Simulation summary

## Pd3CoSe2Te2 in P3m1
DFT (PBE) results
atomic volume: 19.4 Å3/atom

## CsCl-type ScAl, -1.5% biaxial strain in the (001) plane
DFT (r2SCAN) results
atomic volume: 19.0 Å3/atom

## lanthanum manganese germanide LaMn2Ge2 in I4/mmm, no spin
DFT (PBEsol) results
atomic volume: 17.1 Å3/atom

## intermetallic Mo3Al in Fm-3m
AM05 results
atomic volume: 15.1 Å3/atom

## calcium cobalt oxide CaCo2O4 in Fd-3m
DFT-LDA results
atomic volume: 10.2 Å3/atom

## Li2PdIn in F-43m, -2% uniaxial strain along [111]
RPBE results
atomic volume: 17.1 Å3/atom

## ruthenium cobalt nickel silicide Ru2CoNiSi8 in Cm, -2% uniaxial strain along [010]
DFT (PBEsol) results
atomic volume: 13.5 Å3/atom

## europium zinc silicide EuZnSi in Immm, -0.8% biaxial strain in the (100) plane
PET-OMat-S (machine-learned potential) results
atomic volume: 21.8 Å3/atom
experiment: unstrained EuZnSi (P63/mmc): volume = 23.02 Å³/atom (diffraction)

## gallium monophosphide in R-3m
MS2 results
atomic volume: 20.7 Å3/atom
experiment: GaP (F-43m): volume = 20.24 Å³/atom (diffraction)

## intermetallic Au2AgIn in P-6m2, at 0.5 GPa
DFT (PBE) results
atomic volume: 22.1 Å3/atom

## Ti3Co3Ge2Si in P-6, +2.4% uniaxial strain along [1-100]
DFT (PBEsol) results
atomic volume: 13.2 Å3/atom

## gallium aluminum phosphide Ga2AlP3 in Imm2
GFN1-xTB (tight binding) results
atomic volume: 22.1 Å3/atom

## CSi7 in Pm, -1.5% uniaxial strain along [100]
Tersoff (force field) results
atomic volume: 16.8 Å3/atom

## HfW2CN2 in P3m1, at 3 GPa
PET-OMat-S (machine-learned potential) results
atomic volume: 10.8 Å3/atom

## iron nickel boride FeNiB2 in I-4m2
DFT (PBE) results
atomic volume: 8.0 Å3/atom

## ordered SnS1.75Se0.25 in Cm, +1% uniaxial strain along [001]
DFT-LDA results
atomic volume: 21.9 Å3/atom